{"compound": "trigonal Al2GaSb3", "space_group": "P3m1", "system": "neutral vacant aluminum site (site 2 of 2), cell size N_atoms = 24", "method": "PBE+D3", "calculated largest eigenvalue gap in the neighborhood of the Fermi level [eV]": 0.248, "calculated HOMO-LUMO gap [eV]": 0.000}
{"compound": "Mg3B2O6", "space_group": "Pnnm", "method": "SCAN", "calculated largest eigenvalue gap in the neighborhood of the Fermi level [eV]": 6.129, "calculated HOMO-LUMO gap [eV]": 6.129}
{"compound": "diamond cubic silicon", "space_group": "Fd-3m", "system": "aluminum at a substitutional site, on 1 of 32 sublattice sites", "lab value": "undoped Si (adamantine, Fd-3m): band gap 1.12 eV (300 K)", "method": "GGA-PBEsol", "calculated largest eigenvalue gap in the neighborhood of the Fermi level [eV]": 0.391, "calculated HOMO-LUMO gap [eV]": 0.000}
{"compound": "hexagonal boron nitride (BN)", "space_group": "P-6m2", "system": "neutral vacant boron site (site 1 of 2), cell size N_atoms = 48", "lab value": "undoped BN (P-6m2): optical gap 6.04 eV (deep-UV cryogenic micro-photoluminescence of the exciton)", "method": "rSCAN", "calculated largest eigenvalue gap in the neighborhood of the Fermi level [eV]": 2.834, "calculated HOMO-LUMO gap [eV]": 0.000}
{"compound": "trigonal Mo2Se7TeW2", "space_group": "P3m1", "system": "neutral tungsten-on-molybdenum antisite defect (next to 3 Se and 3 Te), cell size N_atoms = 36", "method": "PBE+D3(BJ)", "calculated largest eigenvalue gap in the neighborhood of the Fermi level [eV]": 0.650, "calculated HOMO-LUMO gap [eV]": 0.650}
{"compound": "tetragonal SeTe2Zn3", "space_group": "I-4m2", "method": "HSE06@PBE", "calculated largest eigenvalue gap in the neighborhood of the Fermi level [eV]": 1.981, "calculated HOMO-LUMO gap [eV]": 1.981}
{"compound": "trigonal Cd3Se2Te4Zn3", "space_group": "P3m1", "system": "neutral vacant selenium site (next to 3 Cd and 1 Zn), cell size N_atoms = 36", "method": "HSE06@PBE", "calculated largest eigenvalue gap in the neighborhood of the Fermi level [eV]": 1.077, "calculated HOMO-LUMO gap [eV]": 1.077}
{"compound": "defect chalcopyrite zinc thiogallate", "method": "HSE06@PBE", "calculated largest eigenvalue gap in the neighborhood of the Fermi level [eV]": 3.472, "calculated HOMO-LUMO gap [eV]": 3.472}
{"compound": "Sb2Te3", "system": "sheet", "method": "HSE06 hybrid DFT", "calculated largest eigenvalue gap in the neighborhood of the Fermi level [eV]": 0.998, "calculated HOMO-LUMO gap [eV]": 0.998}
{"compound": "GeSb2SeTe3", "system": "free-standing 2D crystal", "method": "r2SCAN meta-GGA", "calculated largest eigenvalue gap in the neighborhood of the Fermi level [eV]": 0.495, "calculated HOMO-LUMO gap [eV]": 0.495}
{"compound": "tetragonal Mg2N4SiSn", "space_group": "I-4", "system": "neutral silicon-on-tin antisite defect, cell size N_atoms = 32", "method": "HSE06+D3(BJ)", "calculated largest eigenvalue gap in the neighborhood of the Fermi level [eV]": 3.573, "calculated HOMO-LUMO gap [eV]": 3.573}
{"compound": "rhombohedral AlGaIn2O6", "space_group": "R3", "method": "GGA-PBE", "calculated largest eigenvalue gap in the neighborhood of the Fermi level [eV]": 2.174, "calculated HOMO-LUMO gap [eV]": 2.174}
{"compound": "TaNbO5", "space_group": "P2/m", "system": "As substituting for O (site 5 of 6), 10% As", "method": "DFT-LDA", "remark": "doubtful", "calculated largest eigenvalue gap in the neighborhood of the Fermi level [eV]": 0.464}
{"compound": "1T-tin diselenide", "system": "gallium-for-tin substitution, on 1 of 9 sublattice sites", "lab value": "undoped SnSe2 (trigonal, P-3m1): band gap 0.97 eV (indirect)", "method": "r²SCAN+D3(BJ)", "remark": "doubtful: the moment doesn't fit the electron count, so bands are partly filled on this k-mesh", "calculated largest eigenvalue gap in the neighborhood of the Fermi level [eV]": 0.376, "calculated HOMO-LUMO gap [eV]": 0.000}
{"compound": "cubic MgO4Zn3", "space_group": "Pm-3m", "system": "neutral vacant zinc site, cell size N_atoms = 32", "lab value": "MgO4Zn3 (alloy, P63mc): band gap 3.83 eV (film, optical absorption)", "method": "GGA-PBEsol", "remark": "doubtful", "calculated largest eigenvalue gap in the neighborhood of the Fermi level [eV]": 1.500}
{"compound": "alpha-cristobalite silica", "space_group": "P4_12_12", "system": "neutral vacant silicon site, cell size N_atoms = 24", "lab value": "undoped SiO2 (phase not stated): band gap 9.0 eV (300 K)", "method": "GGA-PBE", "calculated largest eigenvalue gap in the neighborhood of the Fermi level [eV]": 3.688, "calculated HOMO-LUMO gap [eV]": 0.986}